Calculations on trigonal GaAlAs2 (P3m1) with DFT-PBE (remark: without LO-TO splitting) yield an ω_max(Γ) of 344 cm-1.

Calculations on trigonal HgCdSe2 (P3m1) ([1-100], [0001] shear strain component = +3%) with DFT-PBEsol (remark: without LO-TO splitting) yield an ω_max(Γ) of 181 cm-1.

With PET-OMat-S (machine-learned potential), we obtain for CaCu5-type ThNi5 (remark: without LO-TO splitting) an ω_max(Γ) of 312 cm-1.

Calculations on trigonal Cd3Se2Te (P3m1) (ε_biax = +1% in the (0001) plane) with DFT-PBEsol (remark: without LO-TO splitting) yield an ω_max(Γ) of 186 cm-1.

With revPBE, we obtain for L10 NiCu (P4/mmm) (remark: without LO-TO splitting) an ω_max(Γ) of 262 cm-1.

Calculations on NbP (I41md) (-3% biaxial strain in the (001) plane) with DFT-PBE (remark: without LO-TO splitting) yield an ω_max(Γ) of 395 cm-1. Experiment gives unstrained NbP (non-centrosymmetric body-centred tetragonal (NbAs type), I41md) a highest zone-centre phonon of 389.2 cm⁻¹ (single crystal, 300 K, polarized micro-Raman).

With PET-MAD-S 1.6+D3(BJ) (machine-learned potential), we obtain for YSc2GaN4 (R3m) (remark: without LO-TO splitting) an ω_max(Γ) of 682 cm-1.

With Tersoff (force field), we obtain for wurtzite GaAs (P6_3mc) (ε_biax = +1.2% in the (0001) plane) (remark: without LO-TO splitting) an ω_max(Γ) of 344 cm-1. In experiments on GaAs (P63mc), the highest zone-centre phonon is 267 cm⁻¹ (nanostructure, Raman scattering at room temperature).

With DFT (r2SCAN), we obtain for trigonal TaBGe2 (P3m1) (remark: without LO-TO splitting) an ω_max(Γ) of 561 cm-1.

With PET-MAD-S 1.6 (machine-learned potential), we obtain for hexagonal RbSr2AsI2 (P-6m2) (remark: without LO-TO splitting) an ω_max(Γ) of 168 cm-1.

With GFN1-xTB (tight binding), we obtain for 2H-Si (+2.4% axial strain in the [0001] direction) (remark: without LO-TO splitting) an ω_max(Γ) of 431 cm-1. In experiments on unstrained Si (4-layer polytype, P63/mmc), the highest zone-centre phonon is 516 cm⁻¹ (powder, Raman at room temperature).

With SevenNet-l3i5 (machine-learned potential), we obtain for Ti7NbN8 (C2/m) (remark: without LO-TO splitting) an ω_max(Γ) of 585 cm-1.

Calculations on a freestanding sheet of WPI (+1.5% in-plane biaxial strain) with MACE-MPA-0 (machine-learned potential) (remark: without LO-TO splitting) yield an ω_max(Γ) of 259 cm-1.

With MACE-MPA-0 (machine-learned potential), we obtain for tetragonal RuAl2 (I4/mmm) (at 4 GPa) (remark: without LO-TO splitting) an ω_max(Γ) of 437 cm-1.

Calculations on tetragonal TaIrCo2 (P4/mmm) with revPBE (remark: without LO-TO splitting) yield an ω_max(Γ) of 228 cm-1.

Calculations on B2 NiMn (Pm-3m) (-1% biaxial strain in the (001) plane) with PET-OMat-S (machine-learned potential) (remark: without LO-TO splitting) yield an ω_max(Γ) of 246 cm-1.

Calculations on rhombohedral InGaAl2O6 (R3) (at 2.5 GPa) with DFT-PBEsol (remark: without LO-TO splitting) yield an ω_max(Γ) of 696 cm-1.

With PET-MAD-S 1.6 (machine-learned potential), we obtain for trigonal TiTa2Nb3N6 (P3m1) (remark: without LO-TO splitting) an ω_max(Γ) of 771 cm-1.

With PET-OMAD-S (machine-learned potential), we obtain for monoclinic CPb3 (Pm) (remark: without LO-TO splitting) an ω_max(Γ) of 1619 cm-1.

With PBE+D3, we obtain for a freestanding sheet of GeC (uniaxial strain ε_xx = -0.8%, x ∥ shortest lattice vector) (remark: without LO-TO splitting) an ω_max(Γ) of 835 cm-1.

With DFT-PBEsol, we obtain for w-BN (P6_3mc) (ε_biax = +2% in the (10-10) plane) (remark: without LO-TO splitting) an ω_max(Γ) of 1092 cm-1. Experimentally, unstrained BN (hexagonal, AA' stacking, P63/mmc) has a highest zone-centre phonon of 1366 cm⁻¹ (Raman spectroscopy).

Calculations on cubic NbN with DFT-PBE (remark: without LO-TO splitting) yield an ω_max(Γ) of 355 cm-1.

With DFT-PBEsol, we obtain for cubic Mg3ZnO4 (Pm-3m) (+2.4% axial strain in the [111] direction) (remark: without LO-TO splitting) an ω_max(Γ) of 507 cm-1.

Calculations on SbBAs2 (P-3m1) with rev-vdW-DF2 (remark: without LO-TO splitting) yield an ω_max(Γ) of 770 cm-1.

Calculations on a freestanding sheet of ZrS2 with DFT-PBE (remark: without LO-TO splitting) yield an ω_max(Γ) of 334 cm-1.

Calculations on monoclinic GeSi3 (P2/m) (-2.4% equibiaxial strain in (100), other strain components zero) with SevenNet-0 (machine-learned potential) (remark: without LO-TO splitting) yield an ω_max(Γ) of 415 cm-1. Experimentally, Si0.75Ge0.25 (diamond-type random alloy, Fd-3m) has a highest zone-centre phonon of 502 cm⁻¹ (film, 300 K, Raman scattering).

With DFT (r2SCAN), we obtain for orthorhombic SiGe (Ama2) (+0.8% axial strain in the [100] direction) (remark: without LO-TO splitting) an ω_max(Γ) of 474 cm-1. Measurements on Si0.5Ge0.5 (diamond-type random alloy, Fd-3m) find a highest zone-centre phonon of 490 cm⁻¹ (film, 300 K, Raman scattering).

Calculations on ZrHfO4 (P21/c) (-0.75% uniaxial strain along [001]) with MACE-MPA-0+D3(BJ) (machine-learned potential) (remark: without LO-TO splitting) yield an ω_max(Γ) of 755 cm-1.

With MACE-MPA-0 (machine-learned potential), we obtain for orthorhombic MoAg (Cmmm) (ε_biax = -1% in the (100) plane) (remark: without LO-TO splitting) an ω_max(Γ) of 178 cm-1.

With MACE-MPA-0 (machine-learned potential), we obtain for trigonal SrNbAsO6 (P312) (remark: without LO-TO splitting) an ω_max(Γ) of 703 cm-1.

Calculations on hcp Ir with MACE-MPA-0 (machine-learned potential) (remark: without LO-TO splitting) yield an ω_max(Γ) of 178 cm-1.

Calculations on monoclinic TiWNb3Ru5 (Pm) with SevenNet-l3i5 (machine-learned potential) (remark: without LO-TO splitting) yield an ω_max(Γ) of 213 cm-1.